Computed values

| compound | space group | system | lab value | method | remark | computed minimum vertical band gap [eV] |
|---|---|---|---|---|---|---|
| Rb2HfIBr5 | I4mm | +2.25% shear strain between [110] and [001] | - | r²SCAN0 | - | 4.719 |
| Na2MgCdAs2 | P-4m2 | - | - | HSE06 | - | 1.059 |
| Al₂ZnGeO₆ | R3, no. 146 | - | - | DD-r²SCANH | - | 7.153 |
| K2NiF4-type MgRb₂F₄ | I4/mmm, no. 139 | - | - | AK13 | - | 10.67 |
| GaAl2Sb3 | Imm2 | - | - | GW (G₀W₀@r²SCAN) | - | 1.855 |
| AgSrO₂ | C2/m, no. 12 | uniaxial strain ε = +1.2% along [001] | - | HSE06 | - | 1.702 |
| Ga₂SeTe₂ | Imm2, no. 44 | external pressure of 4 GPa | Ga2SeTe2 (defect zincblende, vacancies without long-range order, F-43m) at ambient pressure: band gap 1.27 eV (optical transmission and reflectance) | r2SCAN | - | 1.290 |
| AgCuGe₂N₂O₂ | Pm, no. 6 | - | - | HSE06 | - | 2.805 |
| ordered NaSn₀.₅Ge₀.₅Te₂ | Fmm2, no. 42 | - | - | r2SCAN | - | 0.545 |
| K3MgZnBiO6 | C2 | - | - | PBEsol | - | 1.673 |
| Sc4SnO8 | C2/m | - | - | HSE06 | - | 5.290 |
| Rb₂SCl₆ | Fm3̄m, no. 225 | - | - | B1WC | - | 3.269 |
| emplectite BiCuS₂ | - | uniaxial strain ε = -2.4% along [001] | unstrained BiCuS2 (Pnma): band gap 1.65 eV | SOGGA | - | 0.566 |
| YbOCl | R3̄m, no. 166 | external pressure of 4 GPa | - | r²SCAN+D4 | 4f levels left out | 5.563 |
| ordered Mg₀.₂₅Hg₀.₅Zn₀.₂₅Se | R3m, no. 160 | - | - | r2SCAN | - | 0.446 |
| CuHg2ScSe4 | I-4 | on the lattice of CuHg2AlSe4 | - | HSE06 | - | 1.812 |